First-principles data

Formula, Symmetry, System, Method, Remark, Result, measured
La2LuScO6, P-6m2, -, r2SCAN+D3(BJ)-ATM, -, static εr 16.4, -
Rb2CdF2Cl2, I4/mmm, at 4.5 GPa, PBEsol, -, softest optical mode frequency at q = 0 (negative if unstable) 57.30 cm^-1; ⟨ε∞⟩ 2.851; directionally averaged long-wavelength refractive index 1.688; optical birefringence (extraordinary minus ordinary) 0.067, -
K2Li2ThO4, C2/m, -2.25% biaxial strain in the (001) plane, PBEsol, -, static εr 9.9, -
palmierite-type strontium orthovanadate, -, -, r²SCAN, -, highest zone-center phonon frequency of the computed cell 900.0 cm^-1, -
La4Y4Bi3Sb, I4mm, -, r²SCAN, -, ΔEf -0.91 eV per atom, -
MoMnIrNi, Pmmm, -, MACE-MPA-0 (machine-learned potential), -, polycrystalline shear modulus in the Voigt-Reuss-Hill approximation 123.9 GPa; VRH Young's modulus 316.8 GPa; isotropic Poisson ratio (VRH) 0.278; longitudinal wave speed cL in a polycrystal 5.643 km s⁻¹; vt (polycrystal) 3.127 km s⁻¹; ΘD (elastic) 439.2 K, -
VRu2Si, P4/mmm, -, BEEF-vdW, -, mean atomic volume 13.1 Å^3/atom, -
brownmillerite-type Sr2In2O5, -, -0.8% [100] uniaxial strain, r2SCAN+D3(BJ)+SOC, -, mean atomic volume 15.4 Å^3/atom, unstrained Sr2In2O5 (Ima2): volume = 15.46 Å³/atom (diffraction)
Mg4ZnS3Se2, R3m, "biaxial ε∥ = +1%, (0001) plane", vdW-DF-cx, -, theoretical energy band gap 2.26 eV, -
Li3AgSn2O6, P21, -, r²SCAN, doubtful, reciprocal of the direction-averaged inverse hole effective mass 4.330 m0, -
NbMoSeTe3, P3m1, -, r²SCAN, -, DOS within ~0.2 eV of EF 0.261 states/eV per atom; spin polarisation near the Fermi level -44.32 %; maximum site-projected spin moment 0.581 μB, -
Al2TeSe, R3m, -, MACE-MPA-0+D3(BJ) (machine-learned potential), -, mean atomic volume 27.2 Å^3/atom, -
Cd2Ge2PAs3, C2, -, PET-OMAD-S (machine-learned potential), -, softest optical mode frequency at q = 0 (negative if unstable) 43.87 cm^-1, -
Ag2GaAl2, P2/m, -, vdW-DF-cx, -, DOS within ~0.2 eV of EF 0.369 states/eV per atom, -
Sn2CSi, C2, -, PBEsol, without LO-TO splitting, maximum zone-center phonon frequency (no LO-TO splitting) 1094 cm^-1, -
perovskite potassium magnesium fluoride, Pm-3m, -, r²SCAN, without LO-TO splitting, maximum zone-center phonon frequency (no LO-TO splitting) 485 cm^-1, "highest zone-centre phonon = 498 cm⁻¹ (cubic perovskite, highest of three infrared-active f1u modes, infrared absorption)"
HfMgB4, P6/mmm, 1/1 superlattice, MACE-MPA-0 (machine-learned potential), -, mean atomic volume 9.7 Å^3/atom, -
C6Br4O6Ru2, C2/m, -, HSE06+D3(BJ), without LO-TO splitting, maximum zone-center phonon frequency (no LO-TO splitting) 2237 cm^-1, -
ordered ZnS0.2Te0.8, R3m, -, HSE06, -, a 4.254 Å; lattice constant c 51.98 Å; D_calc 5.316 g cm⁻³; mean distance to the closest neighbouring atom 2.563 Å; shortest Zn nearest-neighbour distance 2.348 Å; longest Zn–neighbour distance in the first coordination sphere 2.656 Å, -
Zr3PtSe8, P-3m1, -, HSE06+D3(BJ), doubtful: the gap is so narrow that the bands may be crossed or inverted, theoretical energy band gap 0.09 eV, -
chalcopyrite cadmium tin arsenide, I-42d, "under biaxial strain of -1.5% in the (100) plane, other dimensions fixed", r²SCAN, -, mean distance to the closest neighbouring atom 2.608 Å; shortest As nearest-neighbour distance 2.600 Å; longest As–neighbour distance in the first coordination sphere 2.630 Å, -
Rb2HgZnF6, Fm-3m, -, BEEF-vdW, doubtful, reciprocal of the direction-averaged inverse hole effective mass 1.061 m0, -
TiMoSi2, Pmn21, -, rSCAN, -, theoretical energy band gap 0.00 eV, -
Ba2CdH6, Fm-3m, in the unit cell of Ba2MgH6, HSE06, -, theoretical energy band gap 2.58 eV, -
B2PN, Amm2, -, GFN1-xTB (tight binding), doubtful: it relaxed to a cell whose proportions differ from the given one's by over 8%, highest zone-center phonon frequency of the computed cell 1185 cm^-1; ΔE_mix vs. Fmm2 BN and Fmm2 BP 349.1 meV/atom, -
Sc4In3N7, Immm, -, r²SCAN, -, conduction-band effective mass 0.51 m0, -
TiTa2C2, Immm, -, vdW-DF-cx, -, DOS within ~0.4 eV of EF 0.483 states/eV per atom, -
Cd4ZnS5, I-4m2, -, PBEsol, -, ΔEf -0.67 eV per atom, -
ordered Rb0.5Na0.5Br, R-3m, -, PBEsol, -, mean atomic volume 32.6 Å^3/atom, -
TiAu2Zn, P4/mmm, -, OFR2, -, DOS within ~0.2 eV of EF 0.800 states/eV per atom; average Fermi velocity 4.714 10⁵ m/s, -
Pb2AlNbO6, I4/m, -, LDA, -, conduction-band effective mass 0.55 m0, -
Sc6In3PN2, C2/m, -, PET-OMat-S (machine-learned potential), -, bulk modulus B 82 GPa, -